According to HISS, potassium lithium tin telluride (K2Li2SnTe4) (Fmm2) (+3.6% biaxial strain in the (001) plane) has a calculated energy band gap of 2.11 eV. According to optB86b-vdW, actinium lanthanum thallium selenide (AcLaTl2Se4) (P2/m) has a hole eff. mass (directional harmonic avg.) of 0.348 m_0. According to HSE, WVC2 (P31m) (on the lattice of WTiC2) has a density of states within about 0.4 eV of the Fermi energy of 0.261 states/eV per atom. According to DD-RSH-CAM, NaAgAl2S2Te2 (C2) has a calculated energy band gap of 3.21 eV. At the LDA (VWN) level, titanium tin oxide (Ti3SnO8) (P-43m) shows a calculated direct band gap of 2.362 eV. According to GGA-PBEsol, hafnium titanium carbide (Hf2Ti2C3) (I4/mmm) (on the lattice of Hf2Mo2C3) has a ρ(300 K) of 40.2 μΩ·cm. At the HSE level, Sr3SSe2 (P-3m1) shows a formation energy per atom of -2.28 eV per atom. At the HSE03 level, VRu2Zn (P4/mmm) (remark: without LO-TO splitting) shows a highest phonon wavenumber at q = 0 (without LO–TO splitting) of 296 1/cm. At the GGA-PBEsol level, ordered In0.8Al0.2Sb (I-4m2) shows a formation energy per atom of -0.07 eV per atom. According to EAM (force field), Zr8Pt2CuNi intermetallic (I4/mmm) has a modulus of rigidity (Hill average) of 33.82 GPa, a VRH-averaged elastic modulus E of 92.61 GPa, a Γ-point frequency of the computational cell's topmost phonon branch of 221.9 1/cm, a formation energy referenced to the P4/mmm phases of Zr4PtCu and Zr4PtNi of 0.887 meV per atom, a ν (Hill average) of 0.369 and a longitudinal wave speed c_L in a polycrystal of 4.315 km/s. At the GGA-PBEsol level, Ge7S5SeTe (R3m) shows a min. optical phonon freq. at Γ (imag. as negative) of 35.81 1/cm. According to rev-vdW-DF2+U, Mg3Zn2Se2Te3 (Imm2) (on the lattice of Cd3Zn2Se2Te3) has a calculated direct band gap of 1.511 eV. Measurements on SnSe (Pnma) at ambient pressure find a band gap of 0.88 eV (polycrystal, 95% dense, UV-Vis-NIR reflectance). According to HSE, tin(II) selenide (SnSe) (Fmm2) (at 3 GPa) has a calculated energy band gap of 0.00 eV. According to evGW0@r2SCAN, titanium ruthenium telluride (TiRuTe) (F-43m) has a calculated direct band gap of 1.329 eV. According to rVV10, ZrNb2ReS8 (P3m1) (-1.6% biaxial strain in the (0001) plane) has a (0001) out-of-plane strain of 0.524 %. At the HSE level, BeCdSeTe (Pmm2) (+1.5% biaxial strain in the (100) plane) (remark: without LO-TO splitting) shows a highest phonon wavenumber at q = 0 (without LO–TO splitting) of 461 1/cm.